Calculated properties

OsSbTe in P2₁/c by G0W0 with spin-orbit coupling => computed electronic band gap 1.16 eV
Sn₄YCsS₁₀ in Cm by HSE06 => computed electronic band gap 2.57 eV
Al₅Be₂₀Co₃Mn₂ in I4̄m2 by r²SCAN => computed electronic band gap 0.00 eV
CuSr₄O₅ in Cmcm by HSE06 => computed electronic band gap 3.53 eV
Fe2TiSi in Fm-3m by HSE06 => computed electronic band gap 1.93 eV [lab value: Fe2TiSi (full Heusler L2_1, Fm-3m): band gap 0.4 eV (film, 300 K, optical absorption)]
MgCaO₂ in Cmc2₁ by r²SCAN => computed electronic band gap 3.94 eV
Al₂Pd₃S₆ in Im3̄m by HSE06 => computed electronic band gap 0.68 eV
MnP-type VAs by PBEsol => computed electronic band gap 0.00 eV [lab value: band gap 0 eV (metallic, no gap)]
ScMnO₃ in Cc by HSE06 => computed electronic band gap 2.66 eV
Co₂SrGeO₆ in R3̄ by r2SCAN+U => computed electronic band gap 3.43 eV
Fe₄BiAg₃O₁₂ in Im3̄ by r²SCAN => computed electronic band gap 0.61 eV
Ir₂Re in I4₁/amd by r²SCAN => computed electronic band gap 0.00 eV
NbRhO₄ in P2₁ by HSE06 => computed electronic band gap 2.16 eV
HfInAuF₆ in P4̄2m by r²SCAN => computed electronic band gap 1.27 eV
BN in P6₃/mmc by r²SCAN => computed electronic band gap 4.86 eV [lab value: band gap 5.8 eV (hexagonal, direct)]
MgSb₂S₄ in Pbam by HSE06 => computed electronic band gap 1.89 eV
sphalerite-type CdSe by HSE06 => computed electronic band gap 1.52 eV [lab value: band gap 1.7 eV (sphalerite, 300 K, direct)]
VCdCaO₃Te in P1 by r²SCAN => computed electronic band gap 0.13 eV
Ca5VP4 in P3m1 by r²SCAN => computed electronic band gap 0.97 eV
YGe₃N₅ in P2₁3 by r²SCAN => computed electronic band gap 2.43 eV
CuMnBaAsTe in P4/nmm by HSE06 => computed electronic band gap 1.06 eV
TeI₂ in P4₂/mnm by HSE06 => computed electronic band gap 1.40 eV
PbCd₅O₈H₆F₄ in P1 by r2SCAN+rVV10 => computed electronic band gap 1.34 eV
Bi2CoTe5 in I4/mmm by r2SCAN+rVV10 => computed electronic band gap 0.00 eV